When monoclinic GaInAl₄Y₂N₈ (C2/m) is calculated with HSE06@PBE, the calculated band gap is 1.90 eV.
We ran DFT-PBE on substitutional N on the C site (N(C)) in 3C-carborundum (3.7% N) and found that its lattice parameter a is 4.370 Å, its mean dopant-site bond length (CN = 4) is 1.923 Å and its relative variation of the volume per atom is -0.510 %.
We ran SCAN on the (111) surface of cubic K2PtBr6 (Fm-3m) (5.8 Å film) and found that its ionization potential (IP) is 6.58 eV.
We ran LAK on the (1 0 0) facet of orthorhombic silver orthothiophosphate (Pmn2₁) (3.8 Å film) (remark: doubtful: it includes the strain energy of another functional's geometry) and found that its E_surf is 0.43 J/m^2.
When the (1 0 0) facet of tetragonal Cs₅ClBr₄ (I4/m) (16.9 Å film) is calculated with DFT-PBEsol, the ionization potential (IP) is 5.47 eV.
When a sheet of TiSn2Se6 (R-3) (1 layer) is calculated with PBE+D3(BJ), the work function is 5.87 eV.
We ran PET-OMat-S (machine-learned potential) on cubic cesium cadmium trichloride (Pm-3m) and found that its v_L (polycrystal) is 3.527 km/s, its polycrystalline shear wave velocity is 1.923 km/s and its Debye temperature from elastic constants is 204.8 K.
When Co substituting for Pt in SrPdPtAs2 (Cmme) (1 in 6) is calculated with SCAN, the density of states N(E) averaged over approximately E_F ± 0.4 eV is 0.484 states/eV per atom.
We ran DFT-PBEsol on rhombohedral Zn₂Mg₂Te₃Se (R3m) (remark: doubtful: the cell and its end members may not have kept one structure) and found that its ΔH_mix relative to MgZnSe₂ (R3m) and MgZnTe₂ (R3m) is 43.16 meV/atom.
We ran DFT-r2SCAN on the (11-20) facet of trigonal SnInAg (P3m1) (6.9 Å film) and found that its density of states N(E) averaged over approximately E_F ± 0.2 eV is 0.305 states/eV per atom.
We ran DFT-PBEsol on monoclinic Hg₂Mg (C2/m) and found that its atomic volume is 21.1 A^3/atom. Experimentally, Hg2Mg (I4/mmm) has a volume of 21.60 Å³/atom (diffraction).
We ran MACE-MPA-0 (machine-learned potential) on Sc5InN6 (Cmmm) and found that its formation energy is -1.58 eV per atom.
When a 2D sheet of monoclinic GeBiSbTe₄ (C2/m) (1 layer) is calculated with optB86b-vdW, the electron affinity is 4.28 eV.
We ran DFT-PBEsol on monoclinic Ge₂SnN₄ (Pm) and found that its calculated density is 5.580 g/cc, its avg. NN distance r_NN is 1.867 Å, its lattice parameter a is 8.226 Å, its b is 3.192 Å, its c-axis lattice parameter is 8.249 Å and its lattice angle β of the conventional cell is 118.4 degrees.
We ran DFT-PBE on the (1 1 0) facet of tetragonal Nb₄PBr (P4mm) (4.8 Å film) and found that its avg. NN distance r_NN is 2.582 Å, its distance between the top and bottom atomic planes of the slab is 3.686 Å and its smallest interatomic separation is 2.510 Å.
We ran rigid-ion Morse (force field) on the (100) surface of θ-Al2O3 (C2/m) (5.8 Å film) and found that its E_surf is 1.70 J/m^2. Experimentally, Al2O3 (phase not stated) has a mean surface energy of 0.905 J/m² (polycrystal).